Computed values

monoclinic Ag2HgSnTeSe3 (No. 8) by HSE06 → calculated band gap 0.3 eV
Ba2PrSbO6 (R-3) by Meep, on r2SCAN with the gap of HSE06 → wire grid's extinction ratio at 193 nm 3.5 dB, wire grid's transmittance at 193 nm 69 %
Mg3NiO4 (Pm-3m) by r²SCAN → free path beyond which half of the heat is carried at 300 K by the Boltzmann equation in r2SCAN 206.1 nm, share of the heat-carrying phonons' scattering that is by four-phonon collisions at 300 K by the Boltzmann equation in r2SCAN 5.8 %
PbCuF6 (P-1) by HSE06 → free path beyond which half of the heat is carried at 300 K by the Boltzmann equation in HSE06 11.5 nm, share of the heat-carrying phonons' scattering that is by four-phonon collisions at 300 K by the Boltzmann equation in HSE06 18.1 %
monoclinic AgCr3O8 (No. 12) by r2SCAN+U+rVV10 → largest atomic moment 2.31 μB, magnetisation 0.00 T, lead of parallel spins over the best other order -4 meV per magnetic atom
Ti8CN7 (Fm-3m) by r²SCAN → shear modulus 205 GPa, Young's modulus 498 GPa
rhombohedral MgZrN2 (No. 166) by HSE06 → calculated band gap 2.0 eV
orthorhombic DyTiFe5Co6(011) slab (No. 44) by r²SCAN → surface energy 2.2 J/m²
LiNbO3-type ZnGeO3 (No. 161) by HSE06 → calculated least direct gap 3.71 eV, calculated band gap with spin-orbit coupling 3.71 eV, density 6.53 g/cm³, energy above competing phases 110 meV/atom
NaCl-type ScSb by r2SCAN+rVV10 → shear modulus 42 GPa, Young's modulus 106 GPa
Mg4ZnO5 (I4/m) by r2SCAN+rVV10 → shear modulus 123 GPa, Young's modulus 299 GPa
triclinic BaGa2GeS6 (No. 1) by Boltzmann equation in r2SCAN → share of the lattice thermal conductivity that is tunnelling between modes at 300 K by the Boltzmann equation in r2SCAN 13.99 %, ratio of the best direction's lattice thermal conductivity to the worst's at 300 K by the Boltzmann equation in r2SCAN 1.18, lattice thermal conductivity in its worst direction at 300 K by the Boltzmann equation in r2SCAN 0.88 W/(m K), mean width of the phonons, as a share of their frequency, in r2SCAN at 300 K 2.5 %, mean lattice thermal conductivity in r2SCAN at 300 K 0.942 W/(m K) [measured: BaGa2GeS6 (R3): thermal conductivity = 1.1 W/(m K) (along c, 298 K)]
tetragonal SrS2 (No. 140) by HSE06 → calculated band gap 2.3 eV [measured: SrS2 (C2/c): band gap = 2.47 eV (nanostructure, diffuse reflectance)]
orthorhombic Mg2HgTe3 (No. 44), temperature: 300, mass of: Hg, mass: 112.4 by Boltzmann equation in r2SCAN, with Hg's mass set to 112.4 → share of the lattice thermal conductivity that is tunnelling between modes at 300 K by the Boltzmann equation in r2SCAN, with one element's mass changed 2.74 %, share of the heat-carrying phonons' scattering that is by four-phonon collisions at 300 K by the Boltzmann equation in r2SCAN, with one element's mass changed 28.5 %, free path beyond which half of the heat is carried at 300 K by the Boltzmann equation in r2SCAN, with one element's mass changed 85.7 nm, lattice thermal conductivity along a at 300 K by the Boltzmann equation in r2SCAN, with one element's mass changed 2.13 W/(m K), lattice thermal conductivity along b at 300 K by the Boltzmann equation in r2SCAN, with one element's mass changed 2.85 W/(m K), lattice thermal conductivity along c at 300 K by the Boltzmann equation in r2SCAN, with one element's mass changed 2.31 W/(m K)
orthorhombic SrAg2GeSe4 (No. 23) by r2SCAN+rVV10 → bulk modulus 45 GPa
tetragonal La4BiTe7(111) slab (No. 115) by r2SCAN+rVV10 → work function 3.9 eV
rhombohedral Sc4N3 (No. 166) by r²SCAN → product of λ and the phonons' mean square energy in r2SCAN, with any correction for spin-orbit coupling 399 meV², logarithmic mean energy of the phonons that couple in r2SCAN, with any correction for spin-orbit coupling 41.0 meV
β-MnO2 by r2SCAN+U → density 5.21 g/cm³, energy above competing phases -71 meV/atom [measured: density = 5.026 g/cm³ (pyrolusite, specific gravity)]
tetragonal CuAl3As2Se2 (No. 115) by Boltzmann equation in r2SCAN → share of the lattice thermal conductivity that is tunnelling between modes at 300 K by the Boltzmann equation in r2SCAN 0.77 %, ratio of the best direction's lattice thermal conductivity to the worst's at 300 K by the Boltzmann equation in r2SCAN 2.11, lattice thermal conductivity in its worst direction at 300 K by the Boltzmann equation in r2SCAN 5.92 W/(m K), mean width of the phonons, as a share of their frequency, in r2SCAN at 300 K 1.1 %, mean lattice thermal conductivity at 300 K by the Boltzmann equation in r2SCAN 10.29 W/(m K)
monoclinic Tl4GeS4 (No. 9) by HSE06 with spin-orbit coupling → overall share of the valence edge's spins on one axis in HSE06 75 %, valley splitting of the valence edge in HSE06 0.000 meV, share of Rashba's pattern in the valence edge's spins in HSE06 22 %
orthorhombic In2Mo3O12 (No. 60) by PBE0 → volume 19 Å³ per atom
trigonal PrAl2Si2 (No. 164) by r²SCAN (remark: 4f moments left out) → net moment 0.0 μB per atom
tetragonal Ta4GaSi (No. 124) by r²SCAN → width of the hyperbolic range of photon energy 0.00 eV, chroma C* 2, lightness L* 78, redness a* -1, yellowness b* 2, least plasma energy over polarisations 2.62 eV
tetragonal Ti4CrBi2 (No. 140) by r2SCAN+rVV10 (remark: the magnetic order is undecided) → net moment 0.0 μB per atom
PbSc2S4 (Pnma) by r²SCAN → energy of formation -1.8 eV per atom
Sr7Bi3O2 (I4/mmm) by r²SCAN → ratio of the second-greatest to the greatest of the three principal plasma energies 1, share of sunlight that a flat surface absorbs 72 %, transmittance of daylight through a film 10 nm thick 69 %, plasmonic quality −ε1/ε2 at 633 nm 0.00, reflectance at 633 nm 22 %, contrast of the reflectance between polarisations at 633 nm 1 points
BiSc3Te3 (P21/m) by r2SCAN+rVV10 → volume 29 Å³ per atom
Si2TeS (Pm) by r2SCAN+rVV10 → density 3.88 g/cm³, energy above competing phases 463 meV/atom, cohesive energy 3.66 eV/atom, states at Fermi level 0.06 per eV per atom
tetragonal ZnAl2GeN4 (No. 121), temperature: 300 by HSE06 → lattice thermal conductivity along c at 300 K by the Boltzmann equation in HSE06 75.38 W/(m K)
monoclinic Ag2ZnSiO4 (No. 7), bands: hse06, direction: fastest, kelvin: 300, field: 100, length: 50, deformation: 2.3 by ensemble Monte Carlo (on r2SCAN's valleys corrected by HSE06, with an input set by hand) (remark: with an input chosen by hand) → electron mobility along the field by Monte Carlo 100 cm²/(V s)
zircon-type TbCrO4 by r²SCAN → density 5.73 g/cm³, energy above competing phases -19 meV/atom
hexagonal KCrO2 (No. 194), temperature: 300, mass of: K, mass: 6.9 by Boltzmann equation in r2SCAN+U, with K's mass set to 6.9 (remark: without scattering by spins) → mean lattice thermal conductivity at 300 K by the Boltzmann equation in r2SCAN+U, with one element's mass changed 30.12 W/(m K), lattice thermal conductivity in its best direction at 300 K by the Boltzmann equation in r2SCAN+U, with one element's mass changed 40.15 W/(m K), lattice thermal conductivity in its worst direction at 300 K by the Boltzmann equation in r2SCAN+U, with one element's mass changed 10.06 W/(m K), ratio of the best direction's lattice thermal conductivity to the worst's at 300 K by the Boltzmann equation in r2SCAN+U, with one element's mass changed 3.99, mean lattice thermal conductivity with one isotope of each element at 300 K by the Boltzmann equation in r2SCAN+U, with one element's mass changed 30.95 W/(m K), lattice thermal conductivity along a at 300 K by the Boltzmann equation in r2SCAN+U, with one element's mass changed 40.15 W/(m K)